Calculated properties

Crystal, Space group, Case, Functional, Remark, Result, experimental value
hexagonal YCo2Mg3, P6/mmm, -, HSE, -, formation energy 0.18 eV/atom, -
K2Ag2TiSe4, C222, -, r²SCAN, -, volume 28.0 Å³/atom, -
triclinic NaZn2AlSe4, P1, -, PET-OMAD-S (machine-learned potential), -, volume 24.2 Å³/atom, -
triclinic C9H5N, P-1, pressure: 1 GPa, GW (G0W0@r²SCAN), -, calculated band gap 5.03 eV, -
tetragonal tungsten carbide, P4/nmm, +1.5% (100) biaxial strain, PET-OMAD-S (machine-learned potential), -, E(ε) − E(0) 8.265 meV atom⁻¹; mean in-plane stress (negative in compression) 8.342 GPa, -
orthorhombic LaSc3S6, Imm2, -, r²SCAN, -, volume 22.4 Å³/atom, -
orthorhombic Tl2AgSb, Amm2, -, HSE, doubtful, average Fermi velocity 9.839 10⁵ m/s, -
orthorhombic Sc8SnGe3N2, Amm2, -, DFT-LDA, -, D(E) averaged from about 0.4 eV below to about 0.4 eV above EF 0.654 states/eV per atom, -
tetragonal BiSeO, I4/mmm, -, mBEEF, -, formation energy -0.76 eV/atom, -
rhombohedral AsInS2, R3m, -, GGA-PBEsol, -, B0 35 GPa, -
C2H16B9N, P21, -, HSE06+D3(BJ), -, calculated band gap 4.50 eV, -
tetragonal Ti2ZrCo3, P4/mmm, -, GGA-PBEsol, -, lowest optical-branch frequency at the BZ center (negative for an imaginary mode) 89.90 cm⁻¹, -
AgSbGa2S5, -, "freestanding sheet, biaxial strain ε∥ = +2%", PBEsol+D3(BJ), doubtful, E(ε) − E(0) 4.725 meV atom⁻¹, -
hexagonal CsTiI3, P63/mmc, +1% (10-10) biaxial strain, MS-PBEl, -, calculated band gap 0.00 eV, -
tetragonal CoCu3, I4/mmm, -, DFT-LDA, -, volume 10.7 Å³/atom, -
Cr3HfCN3, P4/mmm, -, v2-sregTM, -, D(E) averaged from about 0.2 eV below to about 0.2 eV above EF 0.265 states/eV per atom; spin polarization ratio near the Fermi energy 29.13 %; maximum site-projected spin moment 2.721 μ_B, -
hafnon (hafnium silicate), -, [001] axis strained uniaxially by +0.5%, GLLB-SC, -, calculated minimum vertical band gap 9.025 eV, -
tetragonal Mn2Co4SiGe, P4/mmm, -, r²SCAN, -, D(E) averaged from about 0.2 eV below to about 0.2 eV above EF 0.289 states/eV per atom; spin polarization ratio near the Fermi energy 91.77 %; maximum site-projected spin moment 3.291 μ_B, -
orthorhombic TiNiSi3, Cmmm, -, AM05, -, D(E) averaged from about 0.2 eV below to about 0.2 eV above EF 0.290 states/eV per atom, -
rhombohedral In2Ga5As5Sb2, R3m, pressure: 2 GPa, r²SCAN, -, a-axis lattice constant 4.151 Å; unit cell dimension c 71.30 Å; density ρ 5.601 g/cm3; mean nearest-neighbor separation 2.490 Å; shortest Ga–neighbor distance in the first coordination shell 2.427 Å; longest Ga–X distance (X = first-shell neighbor) 2.612 Å, -
tetragonal Ti5Se4, I4/m, pressure: 2.5 GPa, HSE, -, D(E) averaged from about 0.2 eV below to about 0.2 eV above EF 0.516 states/eV per atom, -
trigonal InGa3B4Se8, P3m1, -, HSE06+D3, -, calculated minimum vertical band gap 0.994 eV, -
Ta4VTi5, P4/mmm, -, GGA-PBEsol, -, B0 156 GPa, -
trigonal Pb4Zn2Se5Te, P3m1, -, BEEF-vdW, -, CBM effective mass 0.70 mₑ, -
hexagonal WCo3, P-6m2, -, PET-OMat-S (machine-learned potential), -, volume 12.3 Å³/atom, WCo3 (P63/mmc): volume = 11.69 Å³/atom (diffraction)
tetragonal Tl2TeO2F4, I4/m, -, r²SCAN, -, c44 -2.23 GPa, -
tetragonal CsCoC4O4, I-4, -1.5% (001) biaxial strain, AM05, -, calculated minimum vertical band gap 3.923 eV, -
tetragonal potassium hexafluoroaluminate, I4/m, -, PBEsol+D3(BJ), -, formation energy -3.22 eV/atom, "K3AlF6 (tetragonal, I41/a): formation enthalpy = -3326.3 kJ/mol (298 K)"
cubic VMoMnGe, F-43m, -, MACE-MPA-0 (machine-learned potential), not the ground state; without LO-TO splitting, highest optical phonon frequency at Γ 221 cm⁻¹, -
tetragonal lead-tin yellow type I, I4/mmm, pressure: 3 GPa, AM05, doubtful, directionally averaged hole effective mass (harmonic mean) 0.658 mₑ, -
triclinic C7H16F3NO3S, P-1, pressure: 0.5 GPa, r²SCAN+rVV10, -, CBM effective mass 1.09 mₑ, -
trigonal Yb2O2Te, P-3m1, pressure: 3 GPa, LAK, -, CBM effective mass 0.37 mₑ, -